First-principles data

formula & space group & system & functional & remark & highest-frequency Γ mode without LO–TO splitting [cm^-1] & measured \\
\hline
orthorhombic ZnSnO$_2$ & Pmmn, No. 59 & - & SevenNet-0 (machine-learned potential) & without LO-TO splitting & 447 & - \\
rhombohedral BaSrSTe & R3m, No. 160 & - & GGA-PBEsol & without LO-TO splitting & 179 & - \\
hexagonal CaRh$_3$Ga$_2$ & P6/mmm, No. 191 & - & LDA & without LO-TO splitting & 309 & - \\
monoclinic LaRuAl & C2/m, No. 12 & - & MACE-MPA-0 (machine-learned potential) & without LO-TO splitting & 313 & - \\
monoclinic Ru$_2$As$_3$Bi & Pm, No. 6 & - & PET-MAD-S 1.6 (machine-learned potential) & without LO-TO splitting & 321 & - \\
monoclinic C$_2$H$_6$Hg$_2$O$_6$S$_2$ & C2/c, No. 15 & at 6 GPa & rVV10 & without LO-TO splitting & 3128 & - \\
HfNi6Ge6 & P6/mmm & - & GGA-PBEsol & without LO-TO splitting & 347 & - \\
tetragonal PbBi$_2$Ta$_2$O$_9$ & I4/mmm, No. 139 & - & GGA-PBEsol & without LO-TO splitting & 769 & - \\
AlSb & Cmcm & - & SG4 & without LO-TO splitting & 249 & AlSb (F-43m): highest zone-centre phonon 319 cm⁻¹ (infrared reststrahlen reflectivity) \\
trigonal CsKGe$_2$Bi$_2$ & P3m1, No. 156 & - & PET-OMat-S (machine-learned potential) & without LO-TO splitting & 167 & - \\
CsLaTa2O6 & Fm-3m & - & MACE-MPA-0 (machine-learned potential) & without LO-TO splitting & 694 & - \\
cubic Ba$_2$AlTaO$_6$ (barium aluminum tantalate) & Fm$\bar{3}$m, No. 225 & - & MACE-MPA-0+D3(BJ) (machine-learned potential) & without LO-TO splitting & 762 & - \\
Ti2Ir6B & Fm-3m & - & PET-OMat-S (machine-learned potential) & without LO-TO splitting & 716 & - \\
Ba2SrCdTe4 (barium strontium cadmium telluride) & P2/m & - & GGA-PBEsol & without LO-TO splitting & 141 & - \\
cubic LiNbIrTl & F$\bar{4}$3m, No. 216 & - & PET-OMAD-S (machine-learned potential) & without LO-TO splitting & 372 & - \\
cubic TiCoPtAl & F$\bar{4}$3m, No. 216 & - & WC & without LO-TO splitting & 304 & - \\
hcp Ru & P63/mmc & +0.8% biaxial strain in the (0001) plane & EAM (force field) & without LO-TO splitting & 330 & - \\
C3H5AuFN & No. 11 & - & rVV10 & without LO-TO splitting & 3060 & - \\
tetragonal MnCo$_2$Ni & I$\bar{4}$m2, No. 119 & - & LDA & without LO-TO splitting & 298 & - \\
rhombohedral CdAlAsTe & R3m, No. 160 & - & GGA-PBEsol & without LO-TO splitting & 314 & - \\
BaTiAs2 & P63/mmc & - & SevenNet-l3i5 (machine-learned potential) & without LO-TO splitting & 207 & - \\
Pd6AuPt & P4/mmm & - & EAM (force field) & without LO-TO splitting & 201 & - \\
triclinic Li$_2$AgAuAs$_4$ & P1, No. 1 & - & PET-MAD-S 1.6 (machine-learned potential) & without LO-TO splitting & 296 & - \\
triclinic C$_{14}$H$_4$S$_{12}$ & P$\bar{1}$, No. 2 & at 2 GPa & r²SCAN+D3(BJ) & without LO-TO splitting & 3183 & - \\
Hg3ZnSe2Te2 & R3m & - & PET-OMat-S (machine-learned potential) & without LO-TO splitting & 171 & - \\
tetragonal Au$_5$NiBi & P4/mmm, No. 123 & - & HISS & without LO-TO splitting & 159 & - \\
Ba2Pd6GaAs & R-3m & - & HSE & without LO-TO splitting & 275 & - \\
MnFe & Pm-3m & - & GGA-PBEsol & without LO-TO splitting & 260 & - \\
monoclinic Pt$_2$NiCu$_5$ & C2/m, No. 12 & - & PET-OMat-S (machine-learned potential) & without LO-TO splitting & 253 & - \\
Pt4Rh2NiAl7 & C2/m & - & GGA-PBEsol & without LO-TO splitting & 352 & - \\
cubic RuIr$_2$Ge & Fm$\bar{3}$m, No. 225 & - & GGA-PBEsol & without LO-TO splitting & 170 & - \\
Fe2Pt2CoNi2 & C2/m & - & PET-OMat-S (machine-learned potential) & without LO-TO splitting & 255 & - \\